ordered Ba0.75Ca0.25Te0.5Se0.5 (Cmmm) by DFT (r2SCAN) → reciprocal of the direction-averaged inverse hole effective mass 0.431 mₑ, mixing energy relative to Ba3CaSe4 and Ba3CaTe4 in the Cmmm structure 52.89 meV per atom
AuBi6Pd (R-3), neutral Bi_Au, 32-atom cell by optB88-vdW → electronic DOS in a window of about ±0.4 eV centered on the Fermi energy 0.536 states/eV per atom
Co3FeNi3 (P63/m), neutral Fe_Ni, 28-atom cell by hybrid DFT (HSE06) (remark: doubtful: the cells may be in different spin or electronic states, so their differences needn't come from the stated change) → electronic DOS in a window of about ±0.4 eV centered on the Fermi energy 0.276 states/eV per atom, spin polarization near the Fermi level -22.30 %, net spin magnetization integrated over the cell 45.43 μB, highest spin magnetic moment among all atomic sites 3.294 μB
ordered Mg0.5Cd0.5Te (11-20) surface (R3m), 11.4 Å film by HSE12 → VBM depth below vacuum 6.15 eV
VSe2 (P-6m2), sheet, 4 layers by DFT (LDA) → work function Φ 5.79 eV [expt.: VSe2 (P-3m1): work function 5 eV (film, 1 layer, 300 K, synchrotron photoemission)]
CNbTa (Pmc21) by hybrid DFT (HSE06) → speed of sound (longitudinal, polycrystalline) 6.431 km s⁻¹, transverse sound velocity v_t of the polycrystalline aggregate 3.688 km s⁻¹, Θ_D (elastic) 508.8 K
AgAl5 (P3m1), In_Al (site 6 of 10), 1 in 40 by DFT (r2SCAN) → unit-cell edge length a 2.867 Å, per-atom volume change ΔV/V_0 1.253 %
GeSb2S4 (R3m), Cl substituting for S (site 1 of 4), under -0.8% of biaxial strain in the (0001) plane, 6.25% Cl by rev-vdW-DF2 → unit-cell edge length a 3.833 Å, unit cell dimension c 39.94 Å, average of the 3 shortest interatomic distances from the doping site 2.781 Å, per-atom volume change ΔV/V_0 4.755 %
Au3Cu7Ga4 (P-1) by MS-B86bl → electronic DOS in a window of about ±0.4 eV centered on the Fermi energy 0.295 states/eV per atom
Bi2CaO4 (010) surface (Fdd2), 6.0 Å film by DFT (LDA) → surface energy per unit area 0.64 J/m2
Nb2WMo, (110) film, about 9 Å thick by DFT (r2SCAN) → electronic DOS in a window of about ±0.2 eV centered on the Fermi energy 0.839 states/eV per atom
Nb8Ni (100) surface (I4/mmm), 14.3 Å film by DFT-PBEsol → electronic DOS in a window of about ±0.2 eV centered on the Fermi energy 1.130 states/eV per atom